Calculated properties

| Formula | Symmetry | System | experiment | Functional | Calculated band gap [eV] |
|---|---|---|---|---|---|
| Ti2ZnGa3 | Cmmm | -1.5% [100] uniaxial strain, lateral dimensions fixed | - | DFT-HSE06 | 0.00 |
| AuInTeSe | P4mm | - | - | TPSS | 0.00 |
| Sc2RuAu | Fm-3m | - | - | DFT-HSE06 | 0.00 |
| Ni3O4 | Cmmm | - | - | MS2 | 0.00 |
| TaZr4W5 | P4/mmm | - | - | optPBE-vdW | 0.00 |
| C7H9NO2S | P1 | +1.5% (100) biaxial strain, out-of-plane dimension fixed | - | revM11 | 10.46 |
| CsVSe2 | C2/c | spin polarisation off | - | AM05 | 0.00 |
| bismuth nickel oxide | R3c | uniaxially strained by +1% along [0001] | unstrained BiNiO3 (triclinic distorted perovskite, P-1): band gap = 1.1 eV (powder, soft X-ray emission and absorption) | DFT-r2SCAN | 0.00 |